DFT results

RPBE gives Zr2Rh3Pd3 in Pmmm (compare: mixture) a V<sub>RPBE</sub> of 16.23 Å^3/atom, a RPBE enthalpy of formation ΔH<sub>f</sub> at 0 K of -0.710 eV per atom and a maximum local magnetic moment (RPBE) of 0.00 μB.
RPBE predicts that Y<sub>2</sub>O<sub>4</sub> in C2/m (compare: mixture) has a V<sub>RPBE</sub> of 13.50 Å^3/atom and a RPBE enthalpy of formation ΔH<sub>f</sub> at 0 K of -2.781 eV per atom. As measured, Y2O4 (P21/c) has a volume of 17.16 Å³/atom (diffraction).
RPBE predicts that Ge<sub>23</sub>O<sub>48</sub>C in C2 (compare: mixture) has a V<sub>RPBE</sub> of 14.69 Å^3/atom and a RPBE enthalpy of formation ΔH<sub>f</sub> at 0 K of -1.423 eV per atom.
RPBE predicts that L12 Co<sub>3</sub>Ti in Pm-3m (compare: mixture) has a V<sub>RPBE</sub> of 12.04 Å^3/atom, a RPBE enthalpy of formation ΔH<sub>f</sub> at 0 K of -0.237 eV per atom and a maximum local magnetic moment (RPBE) of 1.16 μB. In experiments on Co3Ti (Pm-3m), the volume is 11.80 Å³/atom (diffraction).